According to r2SCAN, Rh3In in Pm-3m, No. 221 has a density of 11.65 g/cm³, a mean distance to the nearest neighbour of 2.773 Å, a lattice constant a of 3.922 Å and a mean distance from the Rh site to its 12 nearest neighbours of 2.773 Å.
According to rev-vdW-DF2, Te in Fmmm, No. 69 (remark: doubtful) has a mean distance to the nearest neighbour of 2.953 Å, a lattice constant a of 4.124 Å, a lattice constant c of 12.15 Å and a mean distance from the Te site to its first shell of neighbours of 2.953 Å.
At the r2SCAN level, CsB2NbO6 in R-3m, No. 166 shows an energy of formation of -2.7 eV per atom.
According to r2SCAN, ScZrAl4 in F-43m, No. 216 (keeping the ScZrGa4 lattice) has a density of states within about 0.2 eV of the Fermi level of 0.348 states/eV per atom, a Drude plasma energy (mean over directions) of 2.820 eV and a resistivity times mean free path, ρλ (mean over directions) of 25.70 10⁻¹⁶ Ω m².
At the r2SCAN+D3(BJ) level, PS2 in C2, No. 5 (remark: without LO-TO splitting) shows a top optical phonon of 501 cm⁻¹.
At the BLYP level, TiAgF6 in P-1 (+1.5% biaxial strain in the (001) plane) shows a net moment of 0.1 μB per atom.
At the r2SCAN level, NaBiS2 in I41/amd, No. 141 (remark: doubtful) shows a static permittivity of 40.
At the r2SCAN+D3(BJ)-ATM+SOC level, La2Pd2GeAs in P-6m2 shows a volume of 23 Å³ per atom.
According to SCAN+rVV10, CdSiN2 in I-42d (at 6 GPa) has a volume of 11 Å³ per atom.
According to SCAN+rVV10, YScO3 in R3c, No. 161 has an energy of formation of -4.0 eV per atom.
At the r2SCAN+D3(BJ) level, CdBeZn2S4 in P3m1 shows a calculated smallest direct gap of 2.364 eV.
According to r2SCAN, CsRbLi4F6 in Cmmm, No. 65 has a density of 3.889 g/cm³, a mean distance to the nearest neighbour of 2.097 Å, a lattice constant a of 5.568 Å, a lattice constant b of 9.918 Å, a lattice constant c of 5.569 Å and a mean distance from the F site to its first shell of neighbours of 2.022 Å.
At the PBEsol level, In3Al2N4Sb in Imm2, No. 44 shows a density of states within about 0.2 eV of the Fermi level of 0.191 states/eV per atom.
According to r2SCAN, SrMgNiGa in R3m, No. 160 has a resistivity at 300 K of 20 μΩ cm.
At the EV93 level, RbGaGe in P63/mmc, No. 194 shows a hole mass (harmonic mean over directions) of 0.059 m_e.
At the GW (G0W0 from HSE06) level, Ba3Sc2Cu2O5S2 in I4/mmm (-0.75% uniaxial strain along [001]) shows a calculated smallest direct gap of 3.274 eV. Experimentally, unstrained Ba3Sc2Cu2O5S2 (I4/mmm) has a band gap of 3.27 eV (powder, diffuse reflectance).